Simulation summary

Compound; Space group; System; Theory; Remark; Result; expt.
rh-diindium trioxide; -; -; PBEsol+U; -; "calculated widest gap near the Fermi level 1.128 eV; calculated gap between filled and empty levels 1.128 eV"; band gap 3.0 eV (corundum type, approximate)
hexagonal Li₂AgP (lithium silver phosphide); P6₃/mmc; Cd-on-Li substitution (CdLi), 25% Cd-doped; GGA-PBEsol; -; density of states within about 0.4 eV of the Fermi level 0.204 states/eV per atom; -
CuAg3In3Sn; Pmm2; -; GGA-PBE; -; volume 21.2 Å³ per atom; -
double perovskite Ba2NiMoO6; Fm-3m; -; r²SCAN; -; largest spin moment on one atom 1.670 μB; ordered moment 2.04 μB (for Ni, neutron powder diffraction)
trigonal platinum dibismuthide; P31m; Pb-on-Bi substitution (PbBi) (site 1 of 3), 5.56% Pb-doped; r²SCAN; -; density of states within about 0.4 eV of the Fermi level 0.391 states/eV per atom; -
monoclinic sodium metagermanate; Cm; Al-on-Ge substitution (AlGe), 1 out of 6; GGA-PBEsol; -; "net spin moment of the cell 0.998 μB; largest spin moment on one atom 0.335 μB"; -
WReB; Fmmm; -; GGA-PBE; -; volume 12.0 Å³ per atom; -
(111)-oriented fcc nickel surface; -; 12.2-Å-thick slab; LDA (VWN); -; calculated band gap 0.00 eV; bulk Ni (Fm-3m): band gap 0 eV (a metal, no gap)
rhombohedral dibismuth tritelluride; R3̄m; atomically thin sheet, 3 ML; LDA; -; cleavage energy 0.39 J/m²; -
CrSiTe3; R-3; -; LDA; -; largest spin moment on one atom 2.880 μB; ordered moment 2.8 μB (rhombohedral van der Waals layered, single crystal, for Cr, 2 K, isothermal magnetization)
tetragonal HfZrN₂ (hafnium zirconium nitride); P4/mmm; (110) face, 6.8-Å-thick slab; rVV10; -; work function 2.81 eV; -
monoclinic BiSbS₃; C2/m; atomically thin sheet, 1 layer thick; PBE+D3(BJ); -; "mean distance to the nearest neighbour 2.550 Å; height between the outermost atoms 6.484 Å; lattice constant a 3.831 Å; lattice constant b 14.13 Å"; -
monoclinic PbSnO₂Cl₂; Pc; -; optB88-vdW; doubtful: it includes the strain energy of another functional's geometry; formation energy -1.34 eV per atom; -
Ge3C; P3m1; (11-20) surface, 3.6 Å film; GGA-PBE; doubtful: it includes the strain energy of another functional's geometry; surface energy 0.34 J/m²; -
trigonal HgZnS₂ (mercury zinc sulfide); P3m1; (112̄0) face, 6.0-Å-thick slab; GGA-PBE; -; electron affinity 4.23 eV; -
(100)-oriented tetragonal iridium(IV) oxide surface; P4₂/mnm; 6.8-Å-thick slab; GGA-PBEsol; -; work function 6.33 eV; -